Computed values

compound & symmetry & case & method & V/N [Å³ per atom] & experiment \\
\hline
TiMoN & R3m & - & PET-OMAD-S (machine-learned potential) & 11.9 & - \\
Y₄Al₄Ge₃Si & Amm2 & - & PET-MAD-S 1.6 (machine-learned potential) & 20.1 & - \\
Mo₂Re & Fmmm & +1% biaxial strain in the (001) plane & GGA-PBEsol & 15.2 & - \\
WMoSe2Te2 & P-6m2 & -0.75% biaxial strain in the (0001) plane & optB88-vdW & 24.0 & - \\
ZrNiCu & P6̄2m & - & PET-OMAD-S (machine-learned potential) & 14.5 & - \\
TiO2(B) & C2/m & - & LDA+U & 11.9 & TiO2 (P42/mnm): volume 10.41 Å³/atom (diffraction) \\
SnSiO₄ & Pmn2₁ & +0.75% biaxial strain in the (100) plane & rigid-ion Morse (force field) & 10.2 & - \\
PbF2 & Fm-3m & - & r2SCAN+rVV10 & 17.1 & volume 17.46 Å³/atom (diffraction) \\
rocksalt molybdenum mononitride & - & - & PBE+D2 & 10.1 & MoN (P63mc): volume 10.01 Å³/atom (diffraction) \\
Zn₂SnSe₂Te & P3m1 & at 1.5 GPa & PET-MAD-S 1.6 (machine-learned potential) & 26.4 & - \\
4H-carborundum & P6₃mc & -0.75% biaxial strain in the (0001) plane & DFT-LDA & 10.0 & unstrained SiC (51-layer polytype, R3m): volume 10.34 Å³/atom (diffraction) \\
MgZn₂O₃ & Cm & -1% uniaxial strain along [010] & MACE-MPA-0 (machine-learned potential) & 12.3 & - \\
cubic perovskite CaSnO3 & Pm-3m & - & r²SCAN & 13.0 & volume 10.97 Å³/atom (diffraction) \\
Ga₆PAs₂Sb₃ & Pm & - & PET-MAD-S 1.6 (machine-learned potential) & 25.2 & - \\
Hf₂S₂TeSe & P3m1 & +2.4% biaxial strain in the (0001) plane & PBE+D3(BJ) & 24.8 & - \\
rutile germanium oxide & - & +2% biaxial strain in the (001) plane & GGA-PBE & 10.0 & unstrained GeO2 (P42/mnm): volume 9.26 Å³/atom (diffraction) \\
V₅B₂Si T2 phase & - & +1% uniaxial strain along [001] & r²SCAN & 11.2 & unstrained V5B2Si (I4/mcm): volume 11.38 Å³/atom (diffraction) \\
Si₅CGe₄ & R3m & - & r²SCAN & 19.1 & - \\
Na₂NiO₂ & Immm & - & GGA-PBE & 12.6 & Na2NiO2 (Cmc21): volume 11.84 Å³/atom (diffraction) \\
perovskite-type YRh3B & Pm-3m & - & GGA-PBE & 14.8 & volume 14.44 Å³/atom (diffraction) \\
MgZnPt₆O₈ & Pm3̄ & - & DFT-LDA & 11.3 & - \\
SnGeO₄ & P2₁/c & -0.5% biaxial strain in the (001) plane & rigid-ion Morse (force field) & 10.5 & - \\
lanthanum yttriate & P3m1 & +2.4% uniaxial strain along [1-100] & DFT-LDA & 14.4 & - \\
HfZrSi2 & Cmmm & - & GGA-PBE & 18.0 & - \\